1. SnV3 (P63/mmc), in the Ti3Sn lattice: DFT-PBEsol computed E_g 0.00 eV [measured: unstrained SnV3 (Pm-3n): band gap = 0 eV (a metal, no gap)]